DFT results

Task: estimate the DFT-r2SCAN result for the (110) face of SnPd$_{2}$Y [#225].
Answer: work function 3.45 eV

Experiment gives the (111) surface of CeB6 (Pm-3m) a work function of 2.71 eV (single crystal, (111) face, thermionic emission).
Task: estimate the DFT-r2SCAN result for the (111) face of CeB$_{6}$ [#221].
Answer: work function 3.96 eV

Q: What does DFT-r2SCAN give for the (11-21) face of Al$_{3}$Ni$_{2}$Th [#191] (non-spin-polarized)?
A: The work function is 3.99 eV.

Q: What does DFT (LDA) give for the (105) face of CdBe$_{4}$Pt$_{5}$ [#123]?
A: The work function is 5.46 eV.

Task: estimate the DFT-r2SCAN result for the (11-20) surface of MgPdCd [P63/mmc].
Answer: work function 4.12 eV

Task: estimate the DFT-r2SCAN result for the (013) face of Al$_{2}$GaFe$_{3}$ [#47].
Answer: work function 4.55 eV

Task: estimate the r2SCAN+rVV10 result for the (101) face of MoTiB [#63].
Answer: work function 4.59 eV

Task: estimate the r2SCAN+rVV10 result for the (0001) face of Sc$_{6}$O [#162].
Answer: work function 3.87 eV

Q: What does DFT-r2SCAN give for the (310) surface of AcAl12 [I4/mmm]?
A: The work function is 4.01 eV.

Q: What does DFT-r2SCAN give for the (131) face of ScSi$_{3}$ [#63]?
A: The work function is 4.20 eV.

Q: What does r2SCAN+rVV10 give for the (111) face of IrTaSi [#62]?
A: The work function is 4.63 eV.

Measurements on VSi2 (P6222) find a work function of 3.2 eV (298 K).
Task: estimate the DFT-r2SCAN result for the (11-20) face of C40 VSi$_{2}$.
Answer: work function 4.30 eV

Task: estimate the DFT-r2SCAN result for the (116) face of RuMo$_{2}$Nb$_{3}$ [#123].
Answer: work function 3.83 eV

Task: estimate the DFT-r2SCAN result for the (011) face of Au$_{3}$Ho [#59].
Answer: work function 4.72 eV

Experimentally, NbN (phase not stated) has a work function of 3.92 eV.
Q: What does DFT-PBEsol give for the (20-23) face of delta′-NbN [#194]?
A: The work function is 3.65 eV.

Task: estimate the DFT-r2SCAN result for the (010) face of Zr$_{5}$Se$_{2}$S$_{4}$ [#12].
Answer: work function 4.04 eV